We ran r2SCAN+D3(BJ) on $\mathrm{Cd_{Ga}}$ (next to 4 Sb) in Ga$_7$P$_2$As$_2$Sb$_3$ (P1, No. 1) (sublattice concentration 1/14) and found that its substitution energy is 0.89 eV. When the hafnium zirconium sulfide HfZr$_7$S$_4$ (Cm, No. 8) is calculated with PBEsol, the computed band gap is 0.00 eV. When intermetallic GdCu (Pm$\bar{3}$m, No. 221) is calculated with WC, the magnetic moment is 3.59 μB/atom. We ran HSE06 on a neutral H interstitial in Ti6TaAlC4 (P-6m2) (48-atom cell) and found that its density of states within about 0.4 eV of the Fermi level is 0.346 states/eV per atom. We ran r2SCAN on a (110)-oriented surface of yttrium copper phosphide YCuP (I4$_1$md, No. 109) (4.1 Å thick film) and found that its density of states within about 0.2 eV of the Fermi level is 0.520 states/eV per atom. We ran HSE06 on neutral $\mathrm{V_{Ta}}$ (site 2 of 2) in intermetallic Ta$_3$Mo$_5$ (P4/mmm, No. 123) (32-atom simulation cell) and found that its density of states within about 0.4 eV of the Fermi level is 0.560 states/eV per atom. We ran HSE06 on a (010)-oriented surface of rubidium sodium iodide RbNa$_4$I$_5$ (C2/m, No. 12) (9.3 Å thick film) and found that its electron affinity is 1.99 eV. We ran HSE06 on neutral $\mathrm{V_{Au}}$ (11-fold site) in intermetallic Au$_4$Ag$_7$ (P$\bar{6}$m2, No. 187) (33-atom simulation cell) and found that its density of states within about 0.4 eV of the Fermi level is 0.220 states/eV per atom. When $\mathrm{Ir_{V}}$ in lanthanum vanadium oxide LaVO$_4$ (P2$_1$/c, No. 14) (sublattice concentration 1/4) is calculated with rVV10 (remark: doubtful), the computed widest gap near the Fermi level is 1.433 eV. Measurements on undoped LaVO4 (monoclinic monazite, P21/c) find a band gap of 3.5 eV (powder). When Ba$_2$PrSbO$_6$ (R$\bar{3}$, No. 148) is calculated with BEEF-vdW, the computed widest gap near the Fermi level is 2.564 eV and the computed gap between filled and empty levels is 0.287 eV. We ran HSE06 on a (100)-oriented surface of potassium mercury aluminum sulfide KHg$_2$AlS$_4$ (I222, No. 23) (12.8 Å thick film) and found that its mean distance to the nearest neighbour is 2.407 Å, its distance between the film's outermost nuclei is 12.81 Å and its shortest distance between two atoms is 2.247 Å. When Te substituting for P in BaAlP2O8 (P-3m1) (16.7% Te) is calculated with PBEsol, the density of states within about 0.4 eV of the Fermi level is 0.498 states/eV per atom.